Hf$_2$Cr$_3$Mn (#166) by AM05 => lowest optical phonon frequency at Γ (imaginary shown as negative) 162.2 cm-1
MnCoNi$_{10}$ (#12) by r2SCAN+rVV10 => total magnetic moment per atom 1.06 Bohr magnetons per atom
NaAlH4 (Cmcm) by optB88-vdW => volume 13.0 Å3/atom [lab value: NaAlH4 (I41/a): volume 11.92 Å³/atom (diffraction)]
SO3 (P21/c), +1% biaxial strain in the (010) plane by GW (G₀W₀@HSE06) => calculated lowest direct bandgap 9.799 eV
HfNiP (#187), (0001) plane strained biaxially by +2.4% by r2SCAN meta-GGA => calculated VBM–CBM gap 0.00 eV
TaRhAgCu (#216) by HISS => volume 15.0 Å3/atom
Ag$_2$ZnSnS$_4$ (#7) by BEEF-vdW => volume 24.3 Å3/atom
B$_5$N$_2$PAs$_2$ (#160) by r2SCAN meta-GGA => average DOS within approximately ±0.2 eV of the Fermi level 0.027 states/eV per atom